Within DFT-LDA, L10 FePt (P4/mmm) (+1.5% shear strain between [110] and [001]) is found to have a net magnetization of 1.5 Bohr magnetons per atom. As measured, unstrained FePt (P4/mmm) has a net moment of 1.7 μB/atom.
Co6Rh (C2/m, monoclinic) (+1% biaxial strain in the (001) plane) was studied in GGA-PBEsol, where its net magnetization equals 1.5 Bohr magnetons per atom.
Al3NiGd3Ge2 (P-62m, hexagonal) was studied in r2SCAN meta-GGA, where its net magnetization equals 2.5 Bohr magnetons per atom.
Within HSE06 hybrid DFT, Ni7Mn (Fm-3m, cubic) (at 8 GPa) is found to have a net magnetization of 1.2 Bohr magnetons per atom.
Within HISS, Au7AgCoSn3 (Imm2) (remark: doubtful) is found to have a net magnetization of 0.1 Bohr magnetons per atom.
NiTa2F12 (P-1) was studied in MS-PBEl, where its net magnetization equals 0.1 Bohr magnetons per atom.
Within r2SCAN meta-GGA, BiMnKCl6 (P312, trigonal) (spins alternating (10-10) planes) is found to have a net magnetization of 0.0 Bohr magnetons per atom.
RuFeK2O6 (R3m, rhombohedral) (-1.5% uniaxial strain along [0001], other dimensions held) was studied in r2SCAN meta-GGA, where its net magnetization equals 0.2 Bohr magnetons per atom.
Within r2SCAN meta-GGA, LiPd2Mn (Fm-3m, cubic) is found to have a net magnetization of 1.2 Bohr magnetons per atom.
Within GGA-PBEsol, FeCo2PtN (P4/mmm) (at 12 GPa) is found to have a net magnetization of 1.2 Bohr magnetons per atom.
Within DFT-LDA, Cu5Cr (Cmmm, orthorhombic) is found to have a net magnetization of 0.6 Bohr magnetons per atom.
Within HSE06 hybrid DFT, CrTiN2 (Cm) is found to have a net magnetization of 0.0 Bohr magnetons per atom.
CoNiAg2 (P-6m2) was studied in GGA-PBEsol (remark: doubtful: two programs disagree under PBEsol), where its net magnetization equals 0.5 Bohr magnetons per atom.
Fe2Co7Pd3 (Cm) was studied in GGA-PBEsol, where its net magnetization equals 1.5 Bohr magnetons per atom.
Within M11, CrCsSO6 (P312, trigonal) (spins up-up-down) is found to have a net magnetization of 0.0 Bohr magnetons per atom.
Eu2H3Cl (P-3m1) was studied in GAM, where its net magnetization equals 2.3 Bohr magnetons per atom.
Sn2PdCuS6 (Cm, monoclinic) was studied in optB88-vdW (remark: doubtful: the run may have ended in a false, metastable or unconverged electronic or spin state), where its net magnetization equals 0.0 Bohr magnetons per atom.
Na3CrF6 (sodium hexafluorochromate(III)) (P-31c, trigonal) was studied in PBE0, where its net magnetization equals 0.3 Bohr magnetons per atom.
Within OFR2, Cu2CeLa3O8 (Amm2, orthorhombic) (at 6 GPa) is found to have a net magnetization of 0.0 Bohr magnetons per atom.
Rh4V4As3P (Pm, monoclinic) (on the lattice of Nb4Rh4As3P) was studied in r2SCAN+rVV10, where its net magnetization equals 0.6 Bohr magnetons per atom.
Co8Ru (I4/mmm, tetragonal) was studied in vdW-DF2, where its net magnetization equals 1.4 Bohr magnetons per atom.
Fe2Si (diiron silicide) (P-3m1, trigonal) (-1% biaxial strain in the (0001) plane) was studied in DFT-LDA, where its net magnetization equals 0.6 Bohr magnetons per atom.
Within BEEF-vdW, Ni3Cu2Co2 (Cm, monoclinic) is found to have a net magnetization of 0.7 Bohr magnetons per atom.
Within GGA-PBEsol, RhCo3Ag3Au (P-4m2) is found to have a net magnetization of 0.8 Bohr magnetons per atom.
Within GGA-PBEsol, Ga4Co6OsMn (I4/mmm, tetragonal) is found to have a net magnetization of 0.1 Bohr magnetons per atom.
Within r2SCAN meta-GGA, InGaFe6 (P4/mmm, tetragonal) is found to have a net magnetization of 1.9 Bohr magnetons per atom.
EuOBr (europium oxybromide) (P4/nmm, tetragonal) (+2.4% uniaxial strain along [001], other dimensions held) was studied in rev-vdW-DF2, where its net magnetization equals 2.0 Bohr magnetons per atom.
Within OFR2, NiCo4Fe4Mn (P4mm, tetragonal) is found to have a net magnetization of 1.6 Bohr magnetons per atom.
Within r2SCAN meta-GGA, Mn3W5 (I4/mmm, tetragonal) is found to have a net magnetization of 0.6 Bohr magnetons per atom.
Within TASK, manganese aluminum boride MAB phase (Cmmm, orthorhombic) (+2.4% biaxial strain in the (001) plane, other dimensions held) is found to have a net magnetization of 1.0 Bohr magnetons per atom.
CoTi (Pm-3m, cubic) (-2% biaxial strain in the (110) plane) was studied in PBEsol+SOC, where its net magnetization equals 0.3 Bohr magnetons per atom.
CoFeReGe (F-43m, cubic) was studied in HSE06 hybrid DFT, where its net magnetization equals 1.0 Bohr magnetons per atom.